DFT results

As measured, unstrained CuBS2 (I-42d) has a band gap of 3.61 eV (powder, UV-Vis diffuse reflectance).
Task: estimate the v2-sregTM result for CuBS2 (P21) (+0.75% uniaxial strain along [001]).
Answer: theoretical E_gap 1.3 eV

Q: What does r2SCAN give for LaSiNbO6 (P-31c)?
A: The theoretical E_gap is 3.6 eV.